Simulation summary

With DFT-PBEsol, we obtain for Sn2PbBaO6 (#38) (+1% (001) biaxial strain) (remark: without LO-TO splitting) a highest zone-center phonon of 658 cm⁻¹.
Calculations on ReMo3S4Se4 (#156) with PBE+D3(BJ) yield a lattice constant a of 3.199 Å, a lattice constant c of 24.70 Å, a density of 6.964 g/cm³ and a mean distance to the nearest neighbour of 2.440 Å.
Calculations on K2BiNbO6 (P4/mmm) with LAK (remark: doubtful) yield a density of states within about 0.2 eV of the Fermi level of 0.097 states/eV per atom.
Calculations on Rb4TiPtBr12 (P-3m1) with DFT-HSE06 yield a calculated smallest direct gap of 2.425 eV.
Calculations on GaSc5N6 (#12) with DFT-PBEsol (remark: doubtful: the gap is so narrow that the bands may be inverted) yield an electron effective mass of 0.26 electron masses.
With PBE0@PBE, we obtain for GaAlSb2 (#115) a calculated band gap of 1.6 eV.
With DFT-PBE, we obtain for NiIr11 (#187) (2 GPa) a density of states within about 0.4 eV of the Fermi level of 1.286 states/eV per atom.
With DFT-PBEsol, we obtain for defect chalcopyrite In2ZnSe4 (+2% (001) biaxial strain) a volume of 27 Å³ per atom. Experimentally, unstrained In2ZnSe4 (I-4) has a volume of 26.60 Å³/atom (diffraction).